Simulation summary

According to r²SCAN+D3(BJ), tin platinum sulfide (SnPt$_{3}$S$_{8}$) (space group No. 164) (remark: without LO-TO splitting) has a highest optical phonon frequency at Γ of 372 cm-1.
According to DFT (r2SCAN), ScSbTi4O11 (space group Cm) (remark: without LO-TO splitting) has a highest optical phonon frequency at Γ of 933 cm-1.
As measured, CuO2Sr (Cmcm) has a highest zone-centre phonon of 580 cm⁻¹ (single crystal, polarized far-infrared reflectivity fit). According to DFT-PBEsol, orthorhombic CuO$_{2}$Sr (remark: without LO-TO splitting) has a highest optical phonon frequency at Γ of 577 cm-1.
At the hybrid DFT (HSE06) level, La2PdIrGa4 (space group Amm2) (remark: without LO-TO splitting) shows a highest optical phonon frequency at Γ of 216 cm-1.
In experiments on GeBi2Te4 (R-3m), the highest zone-centre phonon is 159.8 cm⁻¹ (single crystal, 4 K, Raman scattering). At the DFT (LDA) level, GeBi2Te4 (space group R-3m) (remark: without LO-TO splitting) shows a highest optical phonon frequency at Γ of 153 cm-1.
According to MACE-MPA-0 (machine-learned potential), barium iridium boride (BaIr$_{2}$B$_{2}$) (space group No. 70) (remark: without LO-TO splitting) has a highest optical phonon frequency at Γ of 645 cm-1.
At the MACE-MPA-0 (machine-learned potential) level, gadolinium scandium oxide (Gd$_{3}$ScO) (space group No. 221) (-1.2% (001) biaxial strain) (remark: not the ground state; without LO-TO splitting) shows a highest optical phonon frequency at Γ of 329 cm-1.
At the PET-OMAD-S (machine-learned potential) level, magnesium beryllium lead arsenide (MgBePb$_{2}$As$_{4}$) (space group No. 82) (remark: without LO-TO splitting) shows a highest optical phonon frequency at Γ of 510 cm-1.